{"formula": "trigonal AuInAsCl", "sg": "P3m1, no. 156", "xc": "r²SCAN", "remark": "doubtful", "avg. Fermi velocity vF [10⁵ m/s]": 4.286}
{"formula": "cubic KSb₂", "sg": "Fd3̄m, no. 227", "xc": "optB88-vdW", "B0 [GPa]": 32}
{"formula": "SiC", "sg": "P63/mmc", "xc": "PBEsol", "modulus of rigidity (Hill average) [GPa]": 154.3, "polycrystalline Young's modulus (Hill) [GPa]": 368.4, "C11 [GPa]": 471.7, "C12 [GPa]": 92.06, "C13 [GPa]": 38.15, "experiment": "SiC (phase not stated): shear modulus 181 GPa (sublimed, 3.157 g/cm3); SiC (α (6H), P63mc): Young's modulus 450 GPa"}
{"formula": "hexagonal InGaSe₃", "sg": "P6₃/mmc, no. 194", "xc": "PBEsol", "remark": "doubtful", "modulus of rigidity (Hill average) [GPa]": 16.55, "polycrystalline Young's modulus (Hill) [GPa]": 45.65, "C11 [GPa]": 82.24, "C12 [GPa]": 69.72, "C13 [GPa]": 36.83, "C33 [GPa]": 115.2}
{"formula": "LiCo3C", "sg": "Pm-3m", "xc": "PET-OMat-S (machine-learned potential)", "polycrystalline longitudinal elastic wave velocity vl [km s⁻¹]": 6.641, "polycrystalline shear wave velocity [km s⁻¹]": 3.631, "ΘD (elastic) [K]": 554.5}
{"formula": "tetragonal HfNb₂N₃", "sg": "P4/mmm, no. 123", "case": "under an applied pressure of 4.5 GPa", "xc": "r²SCAN", "cell length a [Å]": 3.124, "lattice constant c [Å]": 13.34, "crystal density [g/cm^3]": 10.37, "mean nearest-neighbor separation [Å]": 2.188, "shortest Hf–X distance (X in the first shell) [Å]": 2.196, "longest Hf–X distance (X = first-shell neighbor) [Å]": 2.229}
{"formula": "orthorhombic SnGeO₄", "sg": "Cmmm, no. 65", "case": "(001) in-plane biaxial strain of -1%", "xc": "LDA", "theoretical band-gap energy [eV]": 1.4}
{"formula": "LiH", "sg": "Fm-3m", "xc": "PBE", "volume per atom [A^3/atom]": 8, "experiment": "volume 8.16 Å³/atom (diffraction)"}
{"formula": "monoclinic PtNi₃SiGe₃", "sg": "Pm, no. 6", "xc": "vdW-DF2", "heat of formation [eV/atom]": -0.1}
{"formula": "rhombohedral CoNiSi₄", "sg": "R3̄m, no. 166", "xc": "PET-MAD-S 1.6 (machine-learned potential)", "volume per atom [A^3/atom]": 13}
{"formula": "trigonal Zn₂SeTe", "sg": "P3m1, no. 156", "xc": "Stillinger-Weber (force field)", "volume per atom [A^3/atom]": 26}
{"formula": "α-SnO", "sg": "P4/nmm", "xc": "optB88-vdW", "B0 [GPa]": 36, "experiment": "bulk modulus 35 GPa (powder, energy-dispersive X-ray diffraction under pressure)"}
{"formula": "MoWSe4", "sg": "P-3m1", "xc": "PBE+D3(BJ)", "heat of formation [eV/atom]": -0.6}
{"formula": "trigonal Li₂CuCl₃", "sg": "P3̄m1, no. 164", "xc": "PET-OMat-S (machine-learned potential)", "remark": "without LO-TO splitting", "maximum zone-center phonon frequency (no LO-TO splitting) [1/cm]": 380}
{"formula": "rhombohedral InGa₅Sb₆", "sg": "R3, no. 146", "xc": "r²SCAN", "remark": "doubtful: it includes the strain energy of another functional's geometry", "heat of formation [eV/atom]": -0.2}
{"formula": "TaWSe₄", "case": "freestanding sheet", "xc": "PBEsol", "WF [eV]": 5.4}
{"formula": "hexagonal PbBi", "sg": "P6̄m2, no. 187", "xc": "SevenNet-0 (machine-learned potential)", "heat of formation [eV/atom]": 0.0}
{"formula": "rhombohedral Li₂TiTeO₆", "sg": "R3, no. 146", "xc": "PBEsol", "volume per atom [A^3/atom]": 10}
{"formula": "orthorhombic AlTaO₄", "sg": "Cmc2₁, no. 36", "xc": "PBE", "remark": "doubtful: the result may have an error that comes from the set-up or the analysis", "mean distance between the aluminum site and the 7 closest atoms [Å]": 2.237}
{"formula": "monoclinic ScAlO₃", "sg": "C2/m, no. 12", "case": "(001) in-plane biaxial strain of +4.5%", "xc": "rigid-ion Morse (force field)", "volume per atom [A^3/atom]": 12, "experiment": "unstrained ScAlO3 (Pnma): volume 9.30 Å³/atom (293 K, diffraction)"}
{"formula": "tetragonal GeZrN₂", "sg": "P4/mmm, no. 123", "xc": "PBEsol", "D(E) averaged from about 0.2 eV below to about 0.2 eV above EF [states/eV per atom]": 0.392, "avg. Fermi velocity vF [10⁵ m/s]": 7.016, "modulus of rigidity (Hill average) [GPa]": 82.44, "polycrystalline Young's modulus (Hill) [GPa]": 217.3, "C11 [GPa]": 346.4, "C12 [GPa]": 144.8}
{"formula": "rhombohedral ScFeO₃", "sg": "R3m, no. 160", "xc": "vdW-DF-C09", "remark": "doubtful: it includes the strain energy of another functional's geometry", "heat of formation [eV/atom]": -2.3}
{"formula": "orthorhombic Ge₃SiO₈", "sg": "Pmm2, no. 25", "xc": "rigid-ion Morse (force field)", "energy relative to the Immm ordering [meV atom⁻¹]": 0.420}
{"formula": "trigonal In₄PSb₃", "sg": "P3m1, no. 156", "case": "(0001) in-plane biaxial strain of -0.8%", "xc": "PBEsol", "volume per atom [A^3/atom]": 32}
{"formula": "rhombohedral Cd₂SeTe", "sg": "R3̄m, no. 166", "xc": "LDA", "D(E) averaged from about 0.2 eV below to about 0.2 eV above EF [states/eV per atom]": 0.314, "avg. Fermi velocity vF [10⁵ m/s]": 4.883}
{"formula": "trigonal HfSnS₄", "sg": "P3̄m1, no. 164", "case": "(0001) in-plane biaxial strain of +0.8%", "xc": "HSE06@PBE", "theoretical band-gap energy [eV]": 1.8}
{"formula": "orthorhombic GaB₅N₃P₃", "sg": "Amm2, no. 38", "case": "under an applied pressure of 1 GPa", "xc": "PBE+D3(BJ)", "cell length a [Å]": 6.500, "b-axis length [Å]": 8.961, "lattice constant c [Å]": 5.183, "crystal density [g/cm^3]": 2.846, "mean nearest-neighbor separation [Å]": 1.616, "shortest P–X distance (X in the first shell) [Å]": 1.755}
{"formula": "tetragonal Ti₄CN", "sg": "I4̄m2, no. 119", "case": "(001) in-plane biaxial strain of -1%", "xc": "PBEsol", "εzz (z normal to the (001) plane) [%]": 0.559}
{"formula": "orthorhombic SnSi₃C₄", "sg": "Pmm2, no. 25", "xc": "r2SCAN+D3(BJ)", "theoretical lowest direct bandgap [eV]": 1.571}
{"formula": "cubic Ce₃Ga", "sg": "Pm3̄m, no. 221", "xc": "r²SCAN", "net spin moment [μB per atom]": 0.8}
{"formula": "trigonal WMoSe₂Te₂", "sg": "P3m1, no. 156", "xc": "rev-vdW-DF2", "volume per atom [A^3/atom]": 23}
{"formula": "L10 FeNi", "sg": "P4/mmm", "xc": "LDA", "remark": "doubtful: it includes the strain energy of another functional's geometry", "heat of formation [eV/atom]": 0.0}